{"formula": "V2In", "sg": "I4/mmm", "xc": "DFT (r2SCAN)", "electronic DOS in a window of about ±0.2 eV centered on the Fermi energy [states/eV per atom]": 0.632, "mean magnitude of the group velocity on the Fermi surface [10⁵ m/s]": 3.819}
{"formula": "HgMg2S2Se", "sg": "R3m", "xc": "optB88-vdW", "hole effective mass (harmonic mean over directions) [m_0]": 0.278}
{"formula": "CaAg4P2", "sg": "R-3m", "xc": "DFT (r2SCAN)", "density [g/cm³]": 6.728, "mean NN distance [Å]": 2.669, "unit-cell parameter a [Å]": 4.437, "cell length c [Å]": 23.17, "d_avg (Ag site to first-shell neighbours) [Å]": 2.813}
{"formula": "SnBrI", "sg": "C2/m", "xc": "hybrid DFT (HSE06)", "calculated band gap E_g [eV]": 2.56}
{"formula": "NiCuIn4", "sg": "P4/mmm", "case": "under an applied pressure of 1.5 GPa", "xc": "DFT (r2SCAN)", "relative change in volume ΔV/V_0 [%]": -1.722}
{"formula": "fluorite-type chromium dioxide", "xc": "DFT (PBEsol)", "lowest optical phonon frequency at Γ (imaginary shown as negative) [cm⁻¹]": 385.5}
{"formula": "AgTlGeH6", "sg": "P312", "xc": "DFT (r2SCAN)", "electronic DOS in a window of about ±0.2 eV centered on the Fermi energy [states/eV per atom]": 0.069}
{"formula": "NaRhTe2", "sg": "R-3m", "xc": "DFT (LDA)", "V/N [Å³/atom]": 24.4}
{"formula": "Sn5Ge4C3", "sg": "Cm", "xc": "HSEsol", "V/N [Å³/atom]": 20.1}
{"formula": "ε-iron", "case": "+2.25% [0001]/[1-100] shear strain", "xc": "PET-OMat-S (machine-learned potential)", "remark": "without LO-TO splitting", "highest phonon wavenumber at q = 0 (without LO–TO splitting) [cm⁻¹]": 301}
{"formula": "FrAgHgS2", "sg": "I-4m2", "xc": "PET-MAD-S 1.6+D3(BJ) (machine-learned potential)", "lowest optical phonon frequency at Γ (imaginary shown as negative) [cm⁻¹]": 39.61}
{"formula": "Au3Cu", "sg": "Pm-3m", "case": "-4.5% uniaxial strain along [111]", "xc": "hybrid DFT (HSE06)", "V/N [Å³/atom]": 16.1, "experiment": "unstrained Au3Cu (Pm-3m): volume 15.76 Å³/atom (diffraction)"}
{"formula": "MgTe", "sg": "F-43m", "case": "+1.6% uniaxial strain along [001]", "xc": "DFT (r2SCAN)", "lowest optical phonon frequency at Γ (imaginary shown as negative) [cm⁻¹]": 236.7, "average κ_L at room temperature [W/(m K)]": 19.74, "basal-plane (⊥ c) lattice thermal conductivity at room temperature [W/(m K)]": 19.48, "κ_L,c(300 K) [W/(m K)]": 20.28, "isotopically pure lattice thermal conductivity κ_pure at room temperature, averaged over x, y and z [W/(m K)]": 21.00}
{"formula": "MgZrN2", "sg": "I41/amd", "case": "ε_biax = -2% in the (001) plane", "xc": "DFT (r2SCAN)", "unit-cell parameter a [Å]": 4.368, "cell length c [Å]": 9.382, "density [g/cm³]": 5.327, "mean NN distance [Å]": 2.187, "shortest N nearest-neighbour distance [Å]": 2.187, "distance from N to its farthest first-shell neighbor [Å]": 2.458}
{"formula": "ordered Hg0.5Cd0.5S0.75Se0.25", "sg": "P3m1", "xc": "TASK", "hole effective mass (harmonic mean over directions) [m_0]": 0.323}
{"formula": "ScNbIn", "sg": "I4mm", "xc": "rev-vdW-DF2", "electronic DOS in a window of about ±0.2 eV centered on the Fermi energy [states/eV per atom]": 0.974, "mean magnitude of the group velocity on the Fermi surface [10⁵ m/s]": 2.402}
{"formula": "MgBeZn2Te4", "sg": "R3m", "case": "-1.6% biaxial strain in the (10-10) plane", "xc": "DFT (r2SCAN)", "lowest optical phonon frequency at Γ (imaginary shown as negative) [cm⁻¹]": 32.64}
{"formula": "D03 Fe3Ga", "case": "+2.25% [001]/[110] shear strain", "xc": "DFT (r2SCAN)", "calculated band gap E_g [eV]": 0.00}
{"formula": "Hf3TaS6Se2", "sg": "C2/m", "xc": "optB88-vdW", "calculated band gap E_g [eV]": 0.00}
{"formula": "BaMg2CdGa", "sg": "I4mm", "xc": "DFT (PBEsol)", "elastic tensor component C33 [GPa]": 50.90, "elastic tensor component C44 [GPa]": 22.80, "directionally averaged bare plasma frequency [eV]": 4.106, "intraband plasma frequency ω_p (E ∥ ab) [eV]": 3.686, "ħω_p,c [eV]": 4.837, "⟨ρλ⟩ (orientational average) [10⁻¹⁶ Ω m²]": 17.14}
{"formula": "CsLaSeTe", "sg": "R3m", "xc": "DFT (LDA)", "hole effective mass (harmonic mean over directions) [m_0]": 0.519}
{"formula": "ordered AlP0.5As0.5", "sg": "R3m", "case": "same cell size and shape as Ga2PAs", "xc": "DFT (r2SCAN)", "mean NN distance [Å]": 2.386, "mean bond length between the Al site and its 4 nearest neighbours [Å]": 2.407}
{"formula": "AlRh2Ni", "sg": "P4/mmm", "xc": "N12", "V/N [Å³/atom]": 12.6}
{"formula": "LaSeCl", "sg": "Pnma", "xc": "r2SCAN+D4", "mean clamped-ion dielectric constant": 6.322, "n_∞ (orientational average)": 2.514}